formula	symmetry	case	functional	remark	result	measured
Hf$_3$CoGa$_3$(1 0 0) surface	C2/m, monoclinic	film thickness 9.3 Å	r2SCAN+rVV10	-	near-Fermi-level density of states (DOS, window half-width ≈ 0.2 eV) 0.624 states/eV per atom	-
ScAgCuIn(1 1 0) surface	F-43m, cubic	film thickness 11.5 Å	DFT (r2SCAN)	-	near-Fermi-level density of states (DOS, window half-width ≈ 0.2 eV) 0.508 states/eV per atom	-
Sc5GeTe4	I4/m	(100) surface, 4.6 Å film	r2SCAN+D3(BJ)-ATM+SOC	-	near-Fermi-level density of states (DOS, window half-width ≈ 0.2 eV) 0.682 states/eV per atom	-
Hf4CoAg	P4/mmm	-	DFT (PBEsol)	-	near-Fermi-level density of states (DOS, window half-width ≈ 0.2 eV) 0.608 states/eV per atom; spin polarization around the Fermi energy -11.58 %; maximum local spin moment 0.528 Bohr magnetons	-
RhPt$_8$Al$_2$(0 0 1) surface	C2/m, monoclinic	film thickness 17.7 Å	hybrid DFT (HSE06)	-	near-Fermi-level density of states (DOS, window half-width ≈ 0.2 eV) 0.557 states/eV per atom	-
HfCoSi	I4/mmm	(100) surface, 7.4 Å film	DFT (r2SCAN)	-	near-Fermi-level density of states (DOS, window half-width ≈ 0.2 eV) 0.593 states/eV per atom	-
Sc$_3$Pd$_2$Al$_3$Si	P-62m, hexagonal	-	DFT (r2SCAN)	-	near-Fermi-level density of states (DOS, window half-width ≈ 0.2 eV) 0.373 states/eV per atom	-
BaIrAs2	-	(001) film, about 11 Å thick (on the ordered crystal's own axes), with Co for the outermost Ir	HISS	-	near-Fermi-level density of states (DOS, window half-width ≈ 0.2 eV) 0.273 states/eV per atom	-
CeIrGe$_3$	I4mm, tetragonal	-	v2-sregTM	-	near-Fermi-level density of states (DOS, window half-width ≈ 0.2 eV) 0.531 states/eV per atom; spin polarization around the Fermi energy 41.55 %; maximum local spin moment 0.863 Bohr magnetons	ordered moment = 0.62 μB (for Ce, 1.5 K, powder neutron diffraction)
Rh$_2$CoAl	-	thin (11-20)-oriented layer, ≈8 Å thick, Al → Pt substitution at the outermost Al sites	DFT (PBEsol)	-	near-Fermi-level density of states (DOS, window half-width ≈ 0.2 eV) 1.329 states/eV per atom; spin polarization around the Fermi energy -17.74 %; maximum local spin moment 1.733 Bohr magnetons	-
Sr$_3$PdSn$_3$Bi$_2$	-	thin (10-10)-oriented layer, ~14 Å thick, indexed on the ordered crystal's axes, outermost Sr replaced by Ba	hybrid DFT (HSE06)	-	near-Fermi-level density of states (DOS, window half-width ≈ 0.2 eV) 0.273 states/eV per atom	-
ScRuNiSi$_2$(1 0 0) surface	I-4m2, tetragonal	film thickness 5.8 Å	DFT (PBEsol)	-	near-Fermi-level density of states (DOS, window half-width ≈ 0.2 eV) 0.607 states/eV per atom	-
AuSn$_5$P$_4$(1 0 0) surface	I4/mmm, tetragonal	film thickness 7.8 Å	DFT (PBEsol)	doubtful	near-Fermi-level density of states (DOS, window half-width ≈ 0.2 eV) 0.396 states/eV per atom	-
CaRuNiSi2	I-4m2	-	DFT (PBEsol)	-	near-Fermi-level density of states (DOS, window half-width ≈ 0.2 eV) 0.373 states/eV per atom; polycrystalline shear modulus in the Voigt-Reuss-Hill approximation 79.55 GPa; Hill-averaged Young's modulus 197.6 GPa; c$_{11}$ 227.5 GPa; c$_{12}$ 97.13 GPa; c$_{13}$ 77.29 GPa	-
Sc2SeS	R3m	(11-20) surface, 7.3 Å film	hybrid DFT (HSE06)	-	near-Fermi-level density of states (DOS, window half-width ≈ 0.2 eV) 0.491 states/eV per atom	-
LiZrSe$_2$	P-3m1, trigonal	-	r2SCAN+SOC	-	near-Fermi-level density of states (DOS, window half-width ≈ 0.2 eV) 0.408 states/eV per atom; average v$_F$ 5.133 10⁵ m/s	-
Sc$_4$GeS$_3$	-	thin (100)-oriented layer, ≈8 Å thick, Sc → Ce substitution at the outermost Sc sites	DFT (PBEsol)	-	near-Fermi-level density of states (DOS, window half-width ≈ 0.2 eV) 2.007 states/eV per atom; spin polarization around the Fermi energy 28.68 %	-
Pt$_4$NiAg	P4/mmm, tetragonal	-	hybrid DFT (HSE06)	-	near-Fermi-level density of states (DOS, window half-width ≈ 0.2 eV) 0.435 states/eV per atom; spin polarization around the Fermi energy -23.14 %; maximum local spin moment 1.313 Bohr magnetons	-
ZrAu(1 0 1) surface	P4/nmm, tetragonal	film thickness 12.2 Å	DFT (PBEsol)	-	near-Fermi-level density of states (DOS, window half-width ≈ 0.2 eV) 0.750 states/eV per atom	-
TiV$_2$Si$_6$(0 0 1) surface	C222, orthorhombic	film thickness 12.8 Å	r2SCAN+D3(BJ)-ATM	-	near-Fermi-level density of states (DOS, window half-width ≈ 0.2 eV) 0.553 states/eV per atom	-
Fe$_5$Sn(10-10) surface	P-3m1, trigonal	film thickness 7.1 Å	DFT (r2SCAN)	-	near-Fermi-level density of states (DOS, window half-width ≈ 0.2 eV) 0.672 states/eV per atom; spin polarization around the Fermi energy -40.25 %; maximum local spin moment 2.950 Bohr magnetons	-
CaMgAg$_5$(1 0 0) surface	I-4m2, tetragonal	film thickness 7.1 Å	DFT (PBEsol)	doubtful	near-Fermi-level density of states (DOS, window half-width ≈ 0.2 eV) 0.295 states/eV per atom	-
IrCoGe$_2$(1 1 0) surface	P4/mmm, tetragonal	film thickness 6.2 Å	DFT (PBEsol)	-	near-Fermi-level density of states (DOS, window half-width ≈ 0.2 eV) 0.831 states/eV per atom; spin polarization around the Fermi energy -28.63 %; maximum local spin moment 0.506 Bohr magnetons	-
Mg$_3$Au$_2$In	P4/mmm, tetragonal	-	OFR2	-	near-Fermi-level density of states (DOS, window half-width ≈ 0.2 eV) 0.334 states/eV per atom	-
Ta5Mo4Co	P4/mmm	-	DFT (PBEsol)	-	near-Fermi-level density of states (DOS, window half-width ≈ 0.2 eV) 0.700 states/eV per atom; polycrystalline shear modulus in the Voigt-Reuss-Hill approximation 82.65 GPa; Hill-averaged Young's modulus 222.8 GPa; c$_{11}$ 405.1 GPa; c$_{12}$ 170.2 GPa; c$_{13}$ 161.3 GPa	-
AuAg$_4$	I4/mmm, tetragonal	-	r2SCAN+SOC	-	near-Fermi-level density of states (DOS, window half-width ≈ 0.2 eV) 0.240 states/eV per atom	-
TiRu$_6$Si$_5$(0 1 0) surface	Cmmm, orthorhombic	film thickness 18.7 Å	DFT (r2SCAN)	-	near-Fermi-level density of states (DOS, window half-width ≈ 0.2 eV) 0.261 states/eV per atom	-
VWSn(1 0 1) surface	I4/mmm, tetragonal	film thickness 12.5 Å	AM05	-	near-Fermi-level density of states (DOS, window half-width ≈ 0.2 eV) 0.966 states/eV per atom	-
Hf$_3$Zn$_2$(1 0 1) surface	P4/mmm, tetragonal	film thickness 6.3 Å	DFT (r2SCAN)	-	near-Fermi-level density of states (DOS, window half-width ≈ 0.2 eV) 0.990 states/eV per atom	-
USb	Fm-3m	-	DFT (r2SCAN)	-	near-Fermi-level density of states (DOS, window half-width ≈ 0.2 eV) 1.072 states/eV per atom; average v$_F$ 1.460 10⁵ m/s; spin polarization around the Fermi energy 83.82 %; maximum local spin moment 2.737 Bohr magnetons	ordered moment = 2.85 μB (for U)
NiHfAs$_2$	-	thin (100)-oriented layer, approximately 10 Å thick, indexed in the unit cell of the ordered structure	MS-B86bl	-	near-Fermi-level density of states (DOS, window half-width ≈ 0.2 eV) 0.670 states/eV per atom	-
Pt$_2$Sn$_5$	-	thin (10-11)-oriented layer, ≈8 Å thick, Sn → Ge substitution at the outermost Sn sites	DFT (r2SCAN)	doubtful	near-Fermi-level density of states (DOS, window half-width ≈ 0.2 eV) 0.447 states/eV per atom	-